Calculations on Cs6OSe2 [P-3m1] with PBEsol yield an average high-frequency dielectric constant of 4.552, a mean long-wavelength refractive index of 2.134 and an extraordinary minus ordinary refractive index of 0.017.

With LDA, we obtain for Cr3Si-type trimolybdenum silicide (on the lattice of Ti3Si) an electronic density of states near the Fermi level (within about 0.2 eV) of 0.498 states/eV per atom.

With r²SCAN, we obtain for BaCaGa [P-1] a volume of 36.1 Å3/atom.

Calculations on Hf4VMo3Ga4 [I-42m] with PET-OMat-S (machine-learned potential) yield a Hill-averaged shear modulus GH of 42.19 GPa, a VRH Young's modulus of 115.8 GPa, a maximum zone-centre vibrational frequency of the computational cell of 259.3 cm^-1, an alloy formation enthalpy from the P4/nmm parent compounds HfVGa and HfMoGa of -15.55 meV atom⁻¹, a Hill-averaged Poisson ratio of 0.373 and an isotropic aggregate VP of 4.438 km/s.

With PBEsol, we obtain for TiWAu [P-3m1] a calculated band-gap energy of 0.00 eV.

Calculations on AgCuIn2Te4 [I-42m] with PET-OMat-S (machine-learned potential) yield a formation energy per atom of -0.29 eV atom⁻¹.

With HSE06, we obtain for MoW2B6 [R-3m] (remark: doubtful: the cell and its end members may not have kept one structure) an alloy formation enthalpy from the P6/mmm parent compounds MoB2 and WB2 of -8.427 meV atom⁻¹.

With r2SCAN+D3(BJ)-ATM, we obtain for KAsF4 [C2] (+0.75% biaxial strain in the (001) plane) a lowest optical-branch frequency at the BZ center (negative for an imaginary mode) of 97.92 cm^-1, an average high-frequency dielectric constant of 2.157 and a mean long-wavelength refractive index of 1.469.

Calculations on germanium ditelluride [P63mc] with PET-OMAD-S (machine-learned potential) (remark: doubtful: it includes the strain energy of another functional's geometry) yield a formation energy per atom of 0.02 eV atom⁻¹.

With LDA, we obtain for Mg2Zn3S4Te [R3m] (+1.5% biaxial strain in the (0001) plane) a calculated Eg (direct) of 0.253 eV.

Calculations on In4AsPSb2 [I-4] (+2% uniaxial strain along [001]) with PBEsol yield an energy relative to the unstrained structure of 1.592 meV atom⁻¹ and a uniaxial stress (tension positive) of 0.860 GPa.

Calculations on copper thiophosphate [I-42m] with LDA yield a calculated band-gap energy of 1.01 eV.

With PBEsol, we obtain for TiMoC [Pmn21] (remark: without LO-TO splitting) a highest optical phonon frequency at Γ of 696 cm^-1.

Calculations on Li2ZnGeS4 [I-42m] with vdW-DF-cx (remark: without LO-TO splitting) yield a highest optical phonon frequency at Γ of 420 cm^-1.

Calculations on copper zinc tin sulfide [I-42m] with r²SCAN yield a length of lattice vector a of 5.405 Å, a cell length c of 10.85 Å, a density ρ of 4.604 g cm⁻³ and an average distance from each atom to its closest neighbor of 2.320 Å. In experiments on it, a = 5.434, c = 10.856 Å (single crystal, single-crystal diffraction) and the density is 4.54 g/cm³ (kesterite, powder, measured density, not X-ray, direct density measurement).

Calculations on B3As2Sb [Imm2] (-1.5% uniaxial strain along [010]) with PBEsol yield a volume of 14.8 Å3/atom.

Calculations on InAl3 [Cmmm] with r2SCAN+SOC yield a volume of 18.5 Å3/atom.

Calculations on TaPtSe3Te [Cm] with LDA (remark: doubtful: it includes the strain energy of another functional's geometry) yield a formation energy per atom of -0.46 eV atom⁻¹.

With HSEsol, we obtain for PtPd2Li [P4/mmm] a lowest optical-branch frequency at the BZ center (negative for an imaginary mode) of 133.0 cm^-1.

Calculations on RbInSe [Cmcm] with HISS yield a me* of 0.13 mₑ.

With HSE06, we obtain for CsAgCl2 [P4/nmm] a calculated Eg (direct) of 4.039 eV.

With PBEsol, we obtain for ordered GeAs0.25P0.75 [I4mm] (at 3 GPa) a calculated band-gap energy of 0.00 eV.

Calculations on ScSn [Cmcm] with r²SCAN (remark: without LO-TO splitting) yield a highest optical phonon frequency at Γ of 228 cm^-1.

With HSE06+D3(BJ), we obtain for TaTiMoS6 [P3m1] a volume of 17.5 Å3/atom.